1. monoclinic Zn5MgO6 in P2: r2SCAN meta-GGA a 4.561 Å, unit-cell parameter b 4.557 Å, cell length c 7.213 Å
2. Mo3S4Se2, substitutional I on the S site (I_S) (site 3 of 4) in a sheet, 1 in every 12 substituted: DFT (PBE) a 3.246 Å, unit-cell parameter b 16.89 Å, distance between the outermost atomic planes 3.714 Å, ⟨d_NN⟩ (dopant site, 3-fold coordination) 2.876 Å, relative variation of the area per atom 1.261 %
3. TiMoTe4 in Pmn21: r2SCAN+D3(BJ) a 3.494 Å, unit-cell parameter b 6.627 Å, cell length c 13.24 Å, density ρ 7.087 g/cm^3, mean nearest-neighbour distance 2.731 Å, average layer-to-layer distance 6.620 Å
4. C14 Al2Hf in P6_3/mmc: r2SCAN meta-GGA a 5.222 Å, cell length c 8.652 Å [experimental value: a = 5.25, c = 8.68 Å]
5. Mn2GaAl in Pmmm: DFT (PBE) a 2.728 Å, unit-cell parameter b 3.589 Å, cell length c 5.438 Å, density ρ 6.443 g/cm^3, mean nearest-neighbour distance 2.631 Å, shortest interatomic distance 2.630 Å
6. tetragonal IrLaGe3 in I4mm, substitutional Ga on the Ge site (Ga_Ge) (4-fold site), with 16.7% gallium: DFT (PBE) a 4.460 Å, cell length c 10.23 Å, ⟨d_NN⟩ (dopant site, 4-fold coordination) 2.621 Å, per-atom volume change ΔV/V_0 -0.122 %
7. CdTiCl6, Nb substituting for Ti in a sheet, 1 in 4: DFT (PBEsol) a 6.481 Å, distance between the outermost atomic planes 2.828 Å, ⟨d_NN⟩ (dopant site, 6-fold coordination) 2.390 Å, relative variation of the area per atom 1.564 %
8. HfGe2 in Cmcm: r2SCAN meta-GGA a 3.779 Å, unit-cell parameter b 15.00 Å, cell length c 3.749 Å, density ρ 10.12 g/cm^3, mean nearest-neighbour distance 2.666 Å, shortest interatomic distance 2.583 Å [experimental value: a = 3.793 Å (polycrystal, powder X-ray diffraction, on the paper's own axes)]
9. monoclinic ZrTaSe4 in C2/c, substitutional Al on the Zr site (Al_Zr), with 16.7% aluminum: PBE+D3(BJ) a 12.09 Å, unit-cell parameter b 7.174 Å, cell length c 6.195 Å, ⟨d_NN⟩ (dopant site, 6-fold coordination) 2.554 Å, per-atom volume change ΔV/V_0 -0.196 %
10. Sc2InGaO6 in R3, Pb substituting for Ga, 1 in 4: DFT (PBEsol) a 5.353 Å, cell length c 14.26 Å, ⟨d_NN⟩ (dopant site, 6-fold coordination) 2.308 Å, per-atom volume change ΔV/V_0 3.180 %
11. rhombohedral BiSbTe3 in R3m: PBE+D3(BJ) a 4.328 Å, cell length c 30.08 Å
12. triclinic GeSi2 in P1: DFT (PBEsol) a 3.895 Å, unit-cell parameter b 6.747 Å, cell length c 10.29 Å
13. gamma-HMnO2, substitutional Zn on the Mn site (Zn_Mn), with 12.5% zinc: DFT (PBEsol) (remark: not the ground state) a 5.246 Å, unit-cell parameter b 5.028 Å, cell length c 5.241 Å, ⟨d_NN⟩ (dopant site, 6-fold coordination) 2.096 Å, per-atom volume change ΔV/V_0 -2.504 %
14. hexagonal tungsten phosphide (WP) in P-6m2: DFT (PBE) a 3.244 Å, cell length c 3.215 Å
15. monoclinic BiAsN2F2 in C2/c: PBE+D3(BJ) a 7.387 Å, unit-cell parameter b 12.16 Å, cell length c 5.261 Å, density ρ 6.195 g/cm^3, mean nearest-neighbour distance 1.834 Å, β (conventional cell) 127.5 degrees
16. tetragonal Sn2CSi in P-4m2, substitutional Bi on the Sn site (Bi_Sn), 1 in every 16 substituted: r2SCAN meta-GGA a 3.928 Å, cell length c 5.601 Å, ⟨d_NN⟩ (dopant site, 4-fold coordination) 2.540 Å, per-atom volume change ΔV/V_0 1.245 %